[DFT-r2SCAN] KAlF4, (100) film, about 7 Å thick (on the ordered crystal's own axes), with H for the outermost F: electron affinity = 1.04 eV
[DFT (LDA)] hexagonal boron nitride (space group P-6m2), freestanding sheet, layer count 1: electron affinity = 1.59 eV; vs lab value: BN (cubic, F-43m): electron affinity = -0.3 eV
[DFT-r2SCAN] tetragonal ordered Ge0.5SiSn0.5C (1 0 0) surface (space group I-4m2), film thickness 3.5 Å: electron affinity = 3.65 eV
[DFT-PBEsol] orthorhombic AlGa2N3 (space group Fmm2), freestanding sheet, 3 layers thick: electron affinity = 3.51 eV
[DFT-PBE] HfTiO4 (space group Pmn21), (100) surface, 7.8 Å film: electron affinity = 3.59 eV
[DFT-HSE06] zinc-blende BP (space group F-43m), (110) surface, 8.0 Å film: electron affinity = 4.77 eV
[DFT (LDA)] rock salt yttrium mononitride (1 1 0) surface (space group Fm-3m), film thickness 6.9 Å: electron affinity = 2.26 eV
[DFT-PBEsol] anatase hafnium dioxide (1 1 0) surface (space group I41/amd), film thickness 7.0 Å: electron affinity = 2.51 eV; vs lab value: HfO2 (phase not stated): electron affinity = 2.7 eV
[HSE06@PBE] wurtzite MgTe (space group P63mc), (10-10) surface, 8.0 Å film: electron affinity = 3.09 eV
[PBE+D3(BJ)] tetragonal Mg3SSe2 (1 0 0) surface (space group I-4m2), film thickness 8.3 Å: electron affinity = 3.44 eV
[DFT-PBE] trigonal InBAs2 (11-20) surface (space group P3m1), film thickness 3.8 Å: electron affinity = 4.13 eV
[DFT-HSE06] tetragonal germanium oxide (1 0 0) surface, film thickness 9.0 Å: electron affinity = 6.10 eV
[HSE06@PBE] alpha-cristobalite silicon dioxide (0 0 1) surface (space group P41212), film thickness 5.1 Å: electron affinity = 3.71 eV; vs lab value: SiO2 (phase not stated): electron affinity = 0.9 eV
[r2SCAN+rVV10] orthorhombic BaAg2SnS4 (0 1 0) surface (space group I222), film thickness 3.6 Å: electron affinity = 3.67 eV
[DFT-PBE] tetragonal CdZn2Te3 (1 0 0) surface (space group I-4m2), film thickness 11.0 Å: electron affinity = 3.57 eV
[PW91] hexagonal cadmium(II) telluride (10-10) surface, film thickness 4.0 Å: electron affinity = 3.45 eV; vs lab value: CdTe (F-43m): electron affinity = 4.28 eV (p-type)
[DFT (LDA)] trigonal In2GaSb3 (11-20) surface (space group P3m1), film thickness 9.0 Å: electron affinity = 3.98 eV
[DFT-PBEsol] cubic Na2PtH6 (1 1 0) surface (space group Fm-3m), film thickness 10.2 Å: electron affinity = 2.60 eV
[DFT-PBEsol] trigonal ordered ScIn0.5Ga0.5O3 (10-10) surface (space group P-3m1), film thickness 5.8 Å: electron affinity = 4.53 eV
[vdW-DF] monoclinic cadmium pyrovanadate (1 1 0) surface (space group C2/m), film thickness 11.1 Å: electron affinity = 4.59 eV
[DFT-PBEsol] Mg2CdO3 (space group Immm), (010) surface, 8.9 Å film: electron affinity = 3.19 eV
[r2SCAN+rVV10] BiSbS3 (space group R3m), sheet, 1 layer (remark: doubtful): electron affinity = 5.10 eV
[HSE06@PBE] tetragonal ordered Mg0.5Zn0.5O (1 1 0) surface (space group P4/mmm), film thickness 4.2 Å: electron affinity = 3.00 eV
[DFT-PBE] tetragonal ordered In0.4Ga0.6As (1 0 0) surface (space group I-4m2), film thickness 4.1 Å: electron affinity = 3.59 eV
[DFT-PBE] α-germanium monoselenide (space group Pnma), freestanding sheet, 2 layers thick: electron affinity = 3.51 eV; vs lab value: GeSe (Pnma): electron affinity = 4.27 eV (ionisation energy less the band gap)
[HSE06@PBE] orthorhombic zirconium orthogermanate (0 1 0) surface (space group Cmmm), film thickness 6.7 Å: electron affinity = 5.15 eV
[vdW-DF-cx] orthorhombic Sc5InN6 (0 1 0) surface (space group Cmmm), film thickness 20.5 Å: electron affinity = 3.48 eV
[DFT-PBE] rutile-type ZrO2 (space group P42/mnm), (001) surface, 8.2 Å film: electron affinity = 2.20 eV; vs lab value: ZrO2 (phase not stated): electron affinity = 2.07 eV
[revPBE+D3(BJ)] rhombohedral cadmium(II) chloride (space group R-3m), freestanding sheet, layer count 1: electron affinity = 3.80 eV
[DFT-PBEsol] ordered AlSe0.5S0.5, freestanding sheet: electron affinity = 4.07 eV
[PBE+D3(BJ)] 1T-tin(IV) sulfide, freestanding sheet, 3 layers thick: electron affinity = 5.19 eV; vs lab value: SnS2 (P-3m1): electron affinity = 4.24 eV
[rVV10] monoclinic ordered W0.5Mo0.5Te2 (space group Cm), freestanding sheet, layer count 1: electron affinity = 3.90 eV